| Formula | Space group | Functional | Volume [Å³ per atom] | measured |
|---|---|---|---|---|
| CaRe2N4 | Pnnm | r²SCAN | 12 | - |
| rhombohedral CuGeRu₅V₃ | No. 166 | r²SCAN | 13 | - |
| trigonal CuZn₂ | No. 164 | r2SCAN+rVV10 | 13 | - |
| tetragonal BaMgRbSbSr₃Te₄ | No. 129 | r²SCAN | 39 | - |
| hexagonal B₂C₁₂Cs | No. 175 | r²SCAN | 16 | - |
| orthorhombic GeHg₂Se₄ | No. 70 | r2SCAN+rVV10 | 27 | GeHg2Se4 (I-4): volume = 25.87 Å³/atom (150 K, diffraction) |
| Zr3NbN4 | C2/m | r²SCAN | 12 | - |
| alpha-manganese monotelluride | - | r2SCAN+U | 25 | volume = 25.08 Å³/atom (diffraction) |
| orthorhombic B₄TbV | No. 55 | r²SCAN | 10 | - |
| trigonal AsBe₃GaTe₃ | No. 156 | r2SCAN+rVV10 | 22 | - |
| HfTa2O7 | Pnna | r²SCAN | 12 | - |
| hexagonal Ge₂Se₃ | No. 194 | vdW-DF-cx | 22 | - |
| monoclinic CaDyN₂O₄TaTi | No. 7 | r²SCAN | 12 | - |
| rhombohedral AgAuN₄Pa₂ | No. 166 | HSE06 | 17 | - |
| tetragonal BiTe₆Tl₉ | No. 87 | r2SCAN+rVV10 | 32 | - |
| orthorhombic AsCd₂InS₂ | No. 31 | HSE06 | 26 | - |
| ReB2-type ruthenium diboride | - | r²SCAN | 9 | RuB2 (Pmmn): volume = 8.97 Å³/atom (diffraction) |
| monoclinic F₇OP | No. 6 | r2SCAN+rVV10 | 14 | - |
| cubic La₄Si₃ | No. 220 | HSE06 | 29 | - |
| tetragonal Au₃HfPd₂ | No. 123 | r²SCAN | 17 | - |
| orthorhombic magnesium germanium diarsenide | No. 33 | r²SCAN | 25 | - |
| zinc-blende GeSi | - | r²SCAN | 21 | - |
| orthorhombic HfK₂O₃ | No. 63 | r2SCAN0 | 18 | - |
| tetragonal N₇Sr₄Ti₄ | No. 111 | r²SCAN | 16 | - |